DFT results

- WS₂, free-standing 2D crystal, +3% uniaxial strain along the shortest lattice vector: DFT-LDA calculated smallest direct gap 1.699 eV
- antifluorite Mg₂Ge: HSE06 hybrid DFT calculated smallest direct gap 1.741 eV [measured: smallest direct gap = 1.64 eV]
- CdAl₂GeO₆ (R3), [1-100], [11-20] shear strain component = +0.75%: HSE06@PBE calculated smallest direct gap 4.266 eV
- ordered Ge₀.₂Si₀.₈C (Cm), uniaxial strain ∥ [010]: -1.5%: RPBE+D3 calculated smallest direct gap 1.958 eV
- YNbO₄ (P-4m2), at 4 gigapascals: mBJ calculated smallest direct gap 2.924 eV [measured: YNbO4 (C2/c) at ambient pressure: optical gap = 4.3 eV (luminescence excitation spectrum)]
- Al₃BiAsSb (P3m1): B3PW91 calculated smallest direct gap 0.882 eV
- ordered In₀.₅Ga₀.₅S₀.₂₅Se₀.₇₅ (P3m1), (0001)-plane biaxial strain: -1%: HSE06@PBE calculated smallest direct gap 1.334 eV
- GaTaC₂ (P6₃mc): HSE06 hybrid DFT calculated smallest direct gap 1.830 eV
- GaPO₄ (I-4): DFT-LDA calculated smallest direct gap 5.235 eV [measured: GaPO4 (P3121): band gap = 7.1 eV]
- ordered Hf₀.₂₅Zr₀.₇₅O₂ (Pmmm), at 9 gigapascals: GW (G0W0 from PBE) calculated smallest direct gap 4.938 eV
- SnFCl (P4/nmm): DFT (PBE) calculated smallest direct gap 2.893 eV
- 4H-ZnS, initial structure: P63mc, variant 1: HSE06@PBE calculated smallest direct gap 3.197 eV [measured: band gap = 3.85 eV (4H)]